Computed values

We ran r2SCAN on Ti3In (Cmcm) (remark: doubtful: the average over energy may be far from the value at the Fermi level itself, and can even change the other way) and found that its electronic DOS in a window of about ±0.2 eV centered on the Fermi energy is 0.865 states/eV per atom. When AgHF2 (P63/mmc) is calculated with PBEsol, the bulk elastic modulus is 45 GPa. We ran MACE-MPA-0 (machine-learned potential) on AsCu3Se4 (I-42m) (+1% isotropic strain within the (110) plane) and found that its cell volume per atom is 22.5 A^3/atom. When AgAl3InRu2 (Amm2) (+2.4% isotropic strain within the (001) plane) is calculated with r2SCAN, the electronic DOS in a window of about ±0.4 eV centered on the Fermi energy is 0.387 states/eV per atom, the strain energy is 9.623 meV atom⁻¹ and the average of the two in-plane principal stresses (tension taken as positive) is 4.312 GPa. When C9H6AuClN3PS3 (P-1) (pressurized to 2 GPa) is calculated with rVV10, the cell volume per atom is 12.5 A^3/atom. As measured, C9H6AuClN3PS3 (P-1) at ambient pressure has a volume of 14.03 Å³/atom (100 K, diffraction). When BaO3Ti (Pm-3m) (pressurized to 12 GPa) is calculated with HSEsol, the theoretical Eg (direct) is 3.249 eV. As measured, BaO3Ti (Pm-3m) at ambient pressure has a band gap of 3.41 eV (thermal gap from high-temperature equilibrium conductivity (above 600 C), conductivity minimum vs PO2). We ran HSE06 on Cd4PbS3Te2 (Cm) and found that its theoretical Eg (direct) is 2.108 eV. When Co2IrRuSi4 (Pmmm) is calculated with r2SCAN, the d_max from Si to its first coordination shell is 2.708 Å.